Simulation summary

MgSiO₃ (C2/m) by PET-MAD-S 1.6 (machine-learned potential) => atomic volume 10 Å³/atom; vs lab value: MgSiO3 (Pbca): volume 10.39 Å³/atom (diffraction)
TaMoTe₄ (P6̄m2) by PBE => N(E) within ~0.2 eV of E_F 0.539 states/eV per atom
ordered Sn₀.₅Si₀.₅O₂ (P2₁) by HSE06@PBE => computed energy gap 4.3 eV
ordered GaSe₀.₇₅S₀.₂₅ (P3m1), -3.6% biaxial strain in (0001), no Poisson relaxation by SevenNet-l3i5+D3(BJ) (machine-learned potential) => lowest ω_opt(Γ) (< 0 if imaginary) 18.60 cm-1
Ti₃W₃Ir₂ (Pmm2), (001) plane strained biaxially by -2.4% by r²SCAN => longest Ti–X distance (X = first-shell neighbor) 3.065 Å, relative change in the (001) interplanar spacing 1.482 %
Al8As7Sb (Pm), -1.2% uniaxial strain along [010] by r²SCAN (remark: doubtful) => CBM effective mass 0.31 mₑ
Pt6SnSi2 (P-62m) by PET-OMAD-S (machine-learned potential) => single-crystal elastic constant C11 220.9 GPa, single-crystal elastic constant C12 264.3 GPa, single-crystal elastic constant C13 183.4 GPa, single-crystal elastic constant C33 209.6 GPa, single-crystal elastic constant C44 74.76 GPa
BaCO3 (R32) by HSE06@PBE => computed energy gap 6.1 eV
ordered Zn₀.₅Cd₀.₅SnO₃ (Cm), uniaxial [001] strain of -2.25% by PBE => longest Cd–X distance (X = first-shell neighbor) 2.361 Å
ordered Sn₀.₂₅Si₀.₇₅ (P3m1), under +1.5% shear between [112̄0] and [0001] by r²SCAN => average nearest-neighbor distance ⟨d_NN⟩ 2.433 Å, minimum first-shell distance around Sn 2.516 Å, longest Sn–X distance (X = first-shell neighbor) 2.707 Å
ZrSSe, two-dimensional structure by optB88-vdW (remark: doubtful) => VBM depth below vacuum 6.1 eV
Hf₄Zr₃N₇ (R3̄m), uniaxial [0001] strain of -0.5% by PBEsol => computed energy gap 0.0 eV
LiCH₃O₃ (Pna2₁), (001) plane strained biaxially by -1% by PBE+D3(BJ) => E_strained − E_unstrained 0.195 meV/atom, average in-plane stress (tensile positive) -0.322 GPa
MgLi2In (Fm-3m) by PBE => N(E) within ~0.2 eV of E_F 0.312 states/eV per atom, mean Fermi speed 9.965 10⁵ m/s
hexagonal Gd2O3 (P-3m1), -3% uniaxial strain along [1-100] by SevenNet-0 (machine-learned potential) => atomic volume 14 Å³/atom; vs lab value: unstrained Gd2O3 (Ia-3): volume 15.80 Å³/atom (293 K, diffraction)
SnPtS₂Se₂ (P2/m) by PBE+D3(BJ) (remark: doubtful: the gap is so narrow that the bands may be inverted) => CBM effective mass 0.63 mₑ